LDA (VWN) gives Al3PAs2 (space group P3m1) an electron effective mass of 0.32 m_e.

DFT-PBEsol predicts that GaPdLi2 (space group No. 216) (remark: without LO-TO splitting) has a highest zone-center phonon of 428 cm-1.

DFT-PBEsol gives a 2D slab of ordered W0.5Mo0.5Te2 (+1.5% in-plane uniaxial strain perpendicular to the shortest lattice vector) a computed band gap of 1.13 eV.

MACE-MPA-0 (machine-learned potential) predicts that Ce2CuS4 (space group I4/mmm) has a bulk modulus of 71 GPa.

HSEsol predicts that Sc2GeTiO7 (space group No. 8) (constrained to the Sc2GeSiO7 lattice) has a computed smallest direct gap of 6.223 eV.

revPBE predicts that NbLiP3O10H (space group No. 5) (constrained to the LiVP3O10H lattice) (remark: doubtful) has a density of states within about 0.4 eV of the Fermi level of 0.439 states/eV per atom.

GLLB-SC gives Ga2AlN3 (space group P3m1) (at 12 GPa) a computed band gap of 4.10 eV. Experimentally, Ga2AlN3 (alloy, P63mc) has a band gap of 4.09 eV (film, photoluminescence peak).

HSE06@PBE predicts that a 2D slab of ordered W0.5Mo0.5O3 (remark: doubtful) has an ionization potential of 9.27 eV.

Stillinger-Weber (force field) predicts that zinc-blende ZnS (space group No. 216) ([111] axis strained uniaxially by -1%) has an energy relative to the unstrained cell of 0.418 meV/atom and a uniaxial stress, positive in tension of -0.554 GPa.

rev-vdW-DF2 predicts that ZnPbSe2 (space group No. 160) has a formation energy of -0.51 eV/atom.

DFT-PBEsol predicts that WTiSi4 (space group No. 22) (+0.8% biaxial strain parallel to (001)) has a lattice constant a of 4.691 Å, a lattice constant b of 8.259 Å, a lattice constant c of 8.503 Å, a density of 6.937 g/cm³, a mean distance to the nearest neighbour of 2.503 Å and a shortest distance from Ti to its first shell of neighbours of 2.540 Å.

rev-vdW-DF2 gives ordered Ga0.5Al0.5P0.5Sb0.5 (space group No. 25) a volume of 24.8 Å³/atom.

DFT-PBEsol gives GaFe2O4 (space group No. 74) (+0.5% biaxial strain parallel to (100)) a magnetic moment of 0.08 μB/atom. When unstrained GaFe2O4 (spinel, Fd-3m) is measured, the saturation moment per atom is 0.667 μB (slowly cooled).

DFT-r2SCAN predicts that GaInO3 (space group Cm) has a computed smallest direct gap of 2.135 eV. In experiments on GaInO3 (β-Ga2O3 type, C2/m), the band gap is 3.3 eV (approximate).

PBE+D3(BJ) predicts that ZrCl3 (space group No. 162) has a volume of 24.1 Å³/atom. Experimentally, ZrCl3 (C2/m) has a volume of 40.84 Å³/atom (diffraction).

optB88-vdW predicts that a 2D slab of ReMoSe4 (uniaxial strain εxx = +1.5%, x ∥ shortest lattice vector) has a computed band gap of 0.00 eV.

DFT-PBE predicts that ZrCrS2 (space group Pmm2) (remark: not the ground state) has a magnetic moment of 0.55 μB/atom.

r2SCANh gives GaAl5P3As3 (space group P3m1) (at 4 GPa) a computed band gap of 2.06 eV.

PBE+D3(BJ) gives VSeTe (space group No. 164) a density of 6.559 g/cm³, a mean distance to the nearest neighbour of 2.548 Å, a lattice constant a of 3.415 Å, a lattice constant c of 12.91 Å and a mean distance from the V site to its 6 nearest neighbours of 2.585 Å.

PET-OMAD-S (machine-learned potential) gives ordered CsSn0.5Ge0.5I3 (space group No. 83) ([100] axis strained uniaxially by -3%) an energy relative to the unstrained cell of 1.983 meV/atom and a uniaxial stress, positive in tension of -0.482 GPa.

PBE+D3(BJ) gives ZrSnS2Se2 (space group No. 164) a formation energy of -0.93 eV/atom.

DFT-PBE predicts that Ni4N (space group No. 215) (+2% biaxial strain parallel to (001)) has a density of states within about 0.2 eV of the Fermi level of 0.877 states/eV per atom, an energy relative to the unstrained cell of 0.346 meV/atom and a mean in-plane stress, positive in tension of 0.313 GPa.

DFT (LDA) predicts that ordered Ga0.75Al0.25P0.75As0.25 (space group No. 8) (-1.5% biaxial strain parallel to (001)) has a hole mass (harmonic mean over directions) of 0.213 m_e, an energy relative to the unstrained cell of 4.693 meV/atom and a mean in-plane stress, positive in tension of -2.511 GPa.

PET-OMat-S (machine-learned potential) gives ordered PdGe0.5Si0.5 (space group No. 4) a bulk modulus of 77 GPa.